Simulation summary

Compound, Symmetry, System, Functional, Remark, Result, observed
CaLa2ZrO6, R-3, -, vdW-DF-cx, -, E_f -3.68 eV per atom, -
monoclinic C24H12, P2_1/c, -, vdW-DF-cx, -, calculated electronic band gap 2.53 eV, "C24H12 (P21/c): optical gap = 2.8 eV (film, 100 nm, electron energy-loss spectroscopy)"
BaLi2HfSe4, I-42m, -, GGA-PBEsol, -, E_f -1.43 eV per atom, -
tetragonal ZnSc2GeN4, I-42m, -, GGA-PBEsol, -, elastic stiffness coefficient c13 131.1 GPa; elastic stiffness coefficient c33 204.3 GPa; elastic stiffness coefficient c44 57.11 GPa; Poisson's ratio (Voigt–Reuss–Hill average) 0.358; longitudinal sound velocity vl (polycrystalline) 6.903 km s⁻¹; transverse wave speed cT in a polycrystalline solid 3.247 km s⁻¹, -
rhombohedral SrBi2SnO6, R3, -, GGA-PBEsol, -, directional harmonic mean hole mass ⟨1/mh*⟩⁻¹ 7.553 m_e, -
Ti2Rh2Co2ZnAl, Imma, -, MACE-MPA-0 (machine-learned potential), -, incompressibility 199 GPa, -
hexagonal Zr3PtNiMnAl3, P-6, -, LDA (VWN), doubtful, DOS within ~0.2 eV of EF 0.676 states/eV per atom, -
monoclinic Ca2LaYGa4Si4, C2/m, -, r²SCAN, -, calculated density 4.502 g/cm^3; average nearest-neighbor distance 2.618 Å; cell length a 19.16 Å; unit-cell edge length b 4.087 Å; lattice parameter c 7.086 Å; angle β between the conventional lattice vectors a and c 111.6 deg, -
tetragonal Ba5Hf4O13, I4/mmm, -, r²SCAN, -, cell length a 4.162 Å; lattice parameter c 38.43 Å; calculated density 8.025 g/cm^3; average nearest-neighbor distance 2.248 Å; min. Hf–1NN distance 2.069 Å; longest Hf bond length in the first coordination shell 2.107 Å, -
tetragonal Ag2InO4, I4_1/a, -, GGA-PBEsol, -, atomic volume 11.9 Å³/atom, -
tetragonal Zr2WAl2, P4/mbm, on the lattice of Zr2WSi2, GGA-PBEsol, -, DOS within ~0.2 eV of EF 0.691 states/eV per atom, -
trigonal ordered In0.25Ga0.375Al0.375As, P3m1, -, PET-OMat-S (machine-learned potential), -, modulus of rigidity (Hill average) 33.18 GPa; modulus of elasticity (Hill average) 83.78 GPa; elastic stiffness coefficient c11 105.3 GPa; elastic stiffness coefficient c12 40.32 GPa; elastic stiffness coefficient c13 28.53 GPa; elastic stiffness coefficient c33 124.1 GPa, -
orthorhombic Cu2SiTe3, Imm2, -, LDA, doubtful: it includes the strain energy of another functional's geometry, E_f -0.03 eV per atom, -
orthorhombic ordered MgSe0.125Te0.875, Pmm2, -, r²SCAN, -, E_f -1.10 eV per atom, -
monoclinic SnPt3Te8, C2/m, -, r2SCAN+D3(BJ), -, E_f -0.37 eV per atom, -
hexagonal MnIn2Al6, P-62c, -, HSE, -, calculated electronic band gap 0.00 eV, -